First-principles data

With rVV10, we obtain for AlGa5Te6 (Cm) a calculated band gap of 0.42 eV.

Calculations on Cd2HgZnSe3S (Pmm2) (biaxial ε∥ = -1.2%, (001) plane) with PET-MAD-S 1.6 (machine-learned potential) (remark: without LO-TO splitting) yield a highest optical phonon frequency at Γ of 270 cm-1.

Calculations on MgY3O (Pm-3m) with r²SCAN yield a density of states N(E) averaged over approximately EF ± 0.2 eV of 0.452 states/eV per atom, an unscreened plasma energy averaged over polarisation directions of 2.988 eV and a directionally averaged resistivity–mean free path product of 23.69 10⁻¹⁶ Ω m².

With rigid-ion Morse (force field), we obtain for Ca2SnO4 (calcium orthostannate) (Pbam) (biaxial ε∥ = -1.5%, (001) plane) an atomic volume of 12.9 Å³ per atom. In the lab, unstrained Ca2SnO4 (Pbam) shows a volume of 13.02 Å³/atom (diffraction).

Calculations on TiAgAl (P63/mmc) with GGA-PBEsol yield a density of states N(E) averaged over approximately EF ± 0.2 eV of 0.936 states/eV per atom, a polycrystalline shear modulus in the Voigt-Reuss-Hill approximation of 59.85 GPa, an isotropic Young's modulus in the Voigt–Reuss–Hill (VRH) scheme of 154.4 GPa, an elastic constant C11 of 228.9 GPa, an elastic constant C12 of 91.37 GPa and an elastic constant C13 of 74.36 GPa.

With AM05, we obtain for FeRuRh10 (C2/m) (remark: not the ground state) a density of states N(E) averaged over approximately EF ± 0.4 eV of 1.272 states/eV per atom, a spin polarization near EF of 9.13 % and a highest spin moment of any atom of 2.873 μ_B.

With SevenNet-0 (machine-learned potential), we obtain for Mg3BeN2O (P4/mmm) a lowest optical phonon frequency at Γ (imaginary shown as negative) of 159.8 cm-1.

Calculations on KCu3Se2 (P-3m1) with HSE yield an atomic volume of 27.2 Å³ per atom.

Calculations on Na3Ta2BiO9 (P-3m1) with GGA-PBEsol yield a lowest optical phonon frequency at Γ (imaginary shown as negative) of -110.0 cm-1, an average high-frequency dielectric constant of 5.119, a directionally averaged long-wavelength refractive index of 2.263 and a signed birefringence (nε − nω) of -0.006.

Calculations on W2NbSi6 (Fmmm) with HISS yield a calculated band gap of 0.00 eV.

Calculations on PdPtGe (P63mc) with GGA-PBEsol yield a B0 of 172 GPa.

Calculations on Be2Hg2ZnS5 (I-4m2) with MACE-MPA-0 (machine-learned potential) yield a polycrystalline shear modulus in the Voigt-Reuss-Hill approximation of 28.93 GPa, an isotropic Young's modulus in the Voigt–Reuss–Hill (VRH) scheme of 75.81 GPa, an elastic constant C11 of 112.2 GPa, an elastic constant C12 of 26.73 GPa, an elastic constant C13 of 55.26 GPa and an elastic constant C33 of 102.2 GPa.

Calculations on NaRhTe2 (R-3m) with HSE yield a ΔHf of -0.76 eV/atom.

Calculations on Ni2CuIn (P4/mmm) with LDA yield a ΔHf of -0.11 eV/atom.

With PET-OMAD-S (machine-learned potential), we obtain for HfNb2Mo5 (I4/mmm) an elastic constant C44 of 43.28 GPa, an isotropic Poisson ratio (VRH) of 0.368, a longitudinal wave velocity of the polycrystalline aggregate of 5.108 km/s, a shear sound speed (polycrystalline) of 2.332 km/s and a ΘD (elastic) of 308.5 K.

With HSE, we obtain for D019 Fe3Sn (P63/mmc) (+1% uniaxial strain along [1-100]) a density of states N(E) averaged over approximately EF ± 0.2 eV of 0.315 states/eV per atom, a spin polarization near EF of -23.52 %, a highest spin moment of any atom of 3.082 μ_B, a ΔE vs. the undeformed cell of 0.492 meV/atom and a uniaxial stress σ (positive in tension) of 1.079 GPa. Experimentally, unstrained Fe3Sn (D0_19, P63/mmc) has an ordered moment of 2.27 μB (for Fe, 77 K).

With MACE-MPA-0+D3(BJ) (machine-learned potential), we obtain for ScBiSe2Cl2 (Cm) a B0 of 26 GPa.

Calculations on Na2H2ClF3 (Pm) with GGA-PBEsol yield a total (electronic + ionic) dielectric constant of 5.1.

Calculations on Ti4CN3 (R-3m) with LDA yield a density of states N(E) averaged over approximately EF ± 0.2 eV of 0.360 states/eV per atom.

Calculations on BiTeF (P63mc) with r2SCAN+D3(BJ)-ATM yield a me* of 0.29 m0.

With r²SCAN, we obtain for Mg2SnGeN4 (Pmn21) (-1.5% axial strain in the [100] direction) a lowest optical phonon frequency at Γ (imaginary shown as negative) of 104.9 cm-1, an average high-frequency dielectric constant of 5.078 and a directionally averaged long-wavelength refractive index of 2.253.

Calculations on Zn2Ga3AlO8 (R-3m) (biaxial ε∥ = -3%, (0001) plane) with r²SCAN yield a total (electronic + ionic) dielectric constant of 9.3.

With HSE12, we obtain for Pt2Si (I4/mmm) (+2.4% biaxial strain in the (100) plane) a density of states N(E) averaged over approximately EF ± 0.2 eV of 0.187 states/eV per atom, a Fermi-surface average of vF of 13.98 10⁵ m/s, a ΔE vs. the undeformed cell of 12.68 meV/atom and a mean in-plane stress σ∥ (positive = tensile) of 4.551 GPa.

With MACE-MPA-0 (machine-learned potential), we obtain for Ba9Te2Se (C2/m) a ΔHf of -0.83 eV/atom.

With r2SCAN+D3(BJ), we obtain for Rh3Al2In (P4/mmm) a calculated band gap of 0.00 eV.

Calculations on BaAl2S4 (barium thioaluminate) (I422) with optB88-vdW (remark: without LO-TO splitting) yield a highest optical phonon frequency at Γ of 501 cm-1.

With DD-RSH-CAM, we obtain for K2LuGaO4 (P2/m) a calculated min. direct gap of 5.997 eV.

With PET-OMAD-S (machine-learned potential), we obtain for KInS (Pnma) an atomic volume of 27.0 Å³ per atom.

Calculations on In3AlPNSb2 (Pm) with r²SCAN yield an atomic volume of 25.0 Å³ per atom.

Calculations on Mo3Mn3Ir3Si2Ge (Imm2) with r2SCAN+rVV10 (remark: doubtful) yield a density of states N(E) averaged over approximately EF ± 0.4 eV of 0.310 states/eV per atom, a spin polarization near EF of 56.02 %, a highest spin moment of any atom of 3.119 μ_B and a mixing enthalpy with respect to F-43m MoMnIrSi and F-43m MoMnIrGe of 0.858 meV/atom.

Calculations on VSe (P63/mmc) (+1% uniaxial strain along [0001]) with HSE (remark: not the ground state; without LO-TO splitting) yield a highest optical phonon frequency at Γ of 259 cm-1.

Calculations on KGeP (R3m) with HSE yield a calculated band gap of 1.39 eV.